DFT results

compound, space group, method, remark, calculated bandgap [eV], lab value
LiTl2LuF6, R-3m, hybrid DFT (HSE06), -, 5.83, -
Na2TiO3, C2/m, hybrid DFT (HSE06), -, 4.93, -
I-Cu2WS4, -, HSEsol, -, 2.47, "band gap 2.1 eV (powder, diffuse reflectance)"
CsNdO2, P63/mmc, hybrid DFT (HSE06), 4f levels left out, 4.24, -
Cs2BiCuCl6, R-3m, hybrid DFT (HSE06), -, 2.52, -
KAl9O14, P21/c, DFT (r2SCAN), -, 4.99, -
HfFe6Al6, C2/m, DFT (r2SCAN), -, 0.00, -
PdI2Br2, Cmmm, hybrid DFT (HSE06), -, 0.00, -
Ba2HfGeO6, Fm-3m, DFT-PBE, -, 3.66, -
ordered Ba0.25Sr0.75O2, Cmmm, hybrid DFT (HSE06), -, 4.38, -
CsScI3, P63/mmc, r²SCAN+rVV10, -, 0.10, -
CrNbO4, Imma, hybrid DFT (HSE06), -, 2.83, "CrNbO4 (alloy, P42/mnm): band gap 2.39 eV (UV-vis diffuse reflectance)"
Lu2HfRe5Al, C2, DFT (r2SCAN), -, 0.00, -
Sr2PtO3, Immm, hybrid DFT (HSE06), -, 2.10, -
Cs2Pt, P63/mmc, hybrid DFT (HSE06), -, 2.57, -
NiSn(BO3)2, R-3, hybrid DFT (HSE06), -, 5.20, -